Simulation summary

Calculations on Pd₄Cu [I4/mmm, No. 139] with r2SCAN yield a formation energy of -0.04 eV per atom.

Calculations on the Li₂MgGe(311) surface [F4̄3m, No. 216] with r²SCAN+rVV10 (remark: perhaps lowered by a distortion) yield a surface energy of 0.86 J/m².

Calculations on Eu₂HgTl [Fm3̄m, No. 225] with r²SCAN+rVV10 yield a shear modulus of 21 GPa and a Young's modulus of 55 GPa.

With r2SCAN, we obtain for Mg₈Au₆Zn [R3̄, No. 148] a net magnetic moment of 0.00 μB per atom.

With r2SCAN, we obtain for the (10-1) surface of La2IrO6 [P21/c] a surface energy of 0.88 J/m².

Calculations on Y₁₀RhAl₃ [P6₃/mmc, No. 194] with r2SCAN yield an energy of the cheapest swap of two unlike atoms of 0.73 eV.

With r2SCAN, we obtain for the Ag₈GaAl₂(115) surface [P2₁/m, No. 11] a work function of 4.47 eV.

Calculations on NbCoSn half-Heusler with r²SCAN+rVV10 yield a volume of 17.2 Å³ per atom. Measurements on it find a volume of 17.53 Å³/atom (diffraction).

With r2SCAN, we obtain for CaMg₃GeN₄ [Cm, No. 8] a net magnetic moment of 0.00 μB per atom.

Calculations on Ba₅OS₄ [I4, No. 79] with r²SCAN+rVV10 yield a shear modulus of 26 GPa and a Young's modulus of 65 GPa.

With r2SCAN, we obtain for the Sc₄O₃(100) surface [I4/mmm, No. 139] a work function of 2.38 eV.

With r²SCAN+U, we obtain for the MgMo₂O₄(100) surface [Pnma, No. 62] (on: anion) an adsorption energy of H on an anion of -0.34 eV.

With r2SCAN, we obtain for the Y₂Si₃O₃N₄ melilite(101) surface a surface energy of 1.72 J/m².

With the study of adsorption in BEEF-vdW (on RPBE's structures), we obtain for the Nb₃Te₄(101̄0) surface [P6₃/m, No. 176] a spread of the adsorption energy of H over BEEF-vdW's ensemble of 0.08 eV, a spread of the adsorption energy of OH over BEEF-vdW's ensemble of 0.20 eV and a spread of the adsorption energy of H less that of OH over BEEF-vdW's ensemble of 0.15 eV.

Calculations on LiPd7 [Fm-3m] with r2SCAN (remark: the magnetic order is undecided) yield a net magnetic moment of 0.20 μB per atom.

Calculations on LiPdBi [F4̄3m, No. 216] with r2SCAN yield a density of 8.45 g/cm³, an energy above competing phases of 49 meV/atom, a cohesive energy of 3.07 eV/atom and a states at Fermi level of 0.46 per eV per atom.

With r2SCAN, we obtain for RuCuGa2 [I4/mmm] a formation energy of -0.19 eV per atom.

With r²SCAN+rVV10, we obtain for GaTeI [Pnma] a net magnetic moment of 0.00 μB per atom.

Calculations on scheelite-type BaMoO₄ [I4₁/a, No. 88] with vdW-DF-cx yield a volume of 16.5 Å³ per atom. In the lab, it shows a volume of 16.67 Å³/atom (298 K, diffraction).

Calculations on the (11-20) surface of MgTa2N3 [P63/mcm] with r2SCAN yield an adsorption energy of F by r2SCAN of -2.847 eV.

With r2SCAN, we obtain for Mn5Os3 [Amm2] (no spin) a formation energy of 0.29 eV per atom.

Calculations on the (110) surface of TmNiSi2 [Cmcm] (no spin) with r2SCAN yield a surface energy of 1.60 J/m².

Calculations on Cu2ZnIn2S5 [C2221] with HSE06 yield a calculated band gap of 1.45 eV.

Calculations on ordered Mg₀.₇₅Cd₀.₂₅Se [P4̄3m, No. 215] with r²SCAN+rVV10 yield a volume of 26.6 Å³ per atom.

Calculations on MnNi₉Ga₂ [P4/mmm, No. 123] with r2SCAN yield a bulk modulus of 195 GPa.

Calculations on Sr₂Pd₃Sb₃ [Immm, No. 71] with r²SCAN+rVV10 yield a density of 7.25 g/cm³, an energy above competing phases of 7 meV/atom, a cohesive energy of 4.09 eV/atom and a states at Fermi level of 0.28 per eV per atom.

Calculations on M'-type LuTaO₄ with r2SCAN yield an electron hopping barrier of 0.19 eV.

Calculations on LiTi4N5 [I4/m] with r²SCAN, from the Fermi surface yield a mean plasma frequency of 4.67 eV.

With the study of doping limits (r²SCAN, against HSE06's band edges), we obtain for BaNb4O11 [P6322] a n-type doping limit below the conduction-band bottom of 0.48 eV and a p-type doping limit above the valence-band top of 2.11 eV.

Calculations on the BaSn(010) surface [Cmcm, No. 63] with r2SCAN yield a work function of 1.74 eV.

With r2SCAN, we obtain for the (10-11) surface of Zr5Si3N [P63/mcm] a work function of 3.20 eV.

Calculations on Sr₂Pt₃In₄ [P6̄2m, No. 189] with r2SCAN yield a shear modulus of 24 GPa and a Young's modulus of 66 GPa.